Computed values

Task: estimate the HSE06 hybrid DFT result for Cs₄Hg₃Zn₃Ge₂Se₁₂ (C2/c).
Answer: theoretical bandgap 1.9 eV

Task: estimate the DD-RSH-CAM result for NaBeB₃O₆ (Pna2₁).
Answer: theoretical bandgap 10.2 eV

Q: What does r²SCAN+rVV10 give for Cs₃BiTe₃ (Cmce) (ISPIN = 1)?
A: The theoretical bandgap is 1.4 eV.

Q: What does HSE06 hybrid DFT give for MgHg₅S₆ (C2)?
A: The theoretical bandgap is 2.7 eV.

Q: What does HSE06 hybrid DFT give for LiSiS (R-3m)?
A: The theoretical bandgap is 1.7 eV.

Task: estimate the DD-r²SCANH with spin-orbit coupling result for Cs₅SnP₃ (Pnma).
Answer: theoretical bandgap 2.0 eV

Task: estimate the HSE06+D3 result for InGeSe (R-3m).
Answer: theoretical bandgap 0.8 eV

Q: What does HSE06 hybrid DFT give for SnICl (Pnma)?
A: The theoretical bandgap is 3.0 eV.

Task: estimate the r2SCAN meta-GGA result for AgGa2AsS2 (P-4m2).
Answer: theoretical bandgap 0.8 eV

In the lab, CdAl2S4 (I-4) shows an optical gap of 3.94 eV (assuming a direct transition, at 85 K, from optical transmittance and reflectance, on a single crystal).
Q: What does HSE06 hybrid DFT give for CdAl₂S₄ (Imma)?
A: The theoretical bandgap is 3.6 eV.

Task: estimate the r²SCAN+rVV10 result for In₄SeS₃ (Pm).
Answer: theoretical bandgap 1.3 eV

Q: What does HSE06 hybrid DFT give for AgPtRhO₄ (Imma)?
A: The theoretical bandgap is 2.2 eV.

Q: What does an optimally tuned hybrid with spin-orbit coupling give for Li₂Ga₃AlAs₂Te₄ (Cm)?
A: The theoretical bandgap is 1.8 eV.

Q: What does DD-RSH-CAM with spin-orbit coupling give for Cs₂GeICl₃ (Pnma)?
A: The theoretical bandgap is 4.2 eV.

Task: estimate the HSE06 hybrid DFT result for Sn3GeO8 (Cmmm).
Answer: theoretical bandgap 2.9 eV

Task: estimate the r2SCAN meta-GGA result for RhIrAl₂ (Fm-3m).
Answer: theoretical bandgap 0.0 eV

Task: estimate the DD-r²SCANH result for normal spinel MgAl₂O₄.
Answer: theoretical bandgap 9.3 eV

Q: What does r²SCANh give for CdGaPS (R3m)?
A: The theoretical bandgap is 2.2 eV.

Task: estimate the r2SCAN meta-GGA result for LiBe₂AlS₄ (I-42m).
Answer: theoretical bandgap 3.7 eV

Q: What does DD-r²SCANH with spin-orbit coupling give for RbNaMgBr₂Cl₂ (Pmc2₁)?
A: The theoretical bandgap is 7.0 eV.

Task: estimate the DD-r²SCANH with spin-orbit coupling result for CuGaAl₄Se₈ (P-42m).
Answer: theoretical bandgap 2.3 eV

Task: estimate the HSE06 hybrid DFT result for CoMnSe2 (P-4m2).
Answer: theoretical bandgap 2.5 eV

Q: What does r2SCAN meta-GGA give for Nb3ZnN (Cmcm)?
A: The theoretical bandgap is 0.0 eV.

Q: What does DD-r²SCANH with spin-orbit coupling give for CaBe₃TeO₇ (P6₃mc)?
A: The theoretical bandgap is 5.9 eV.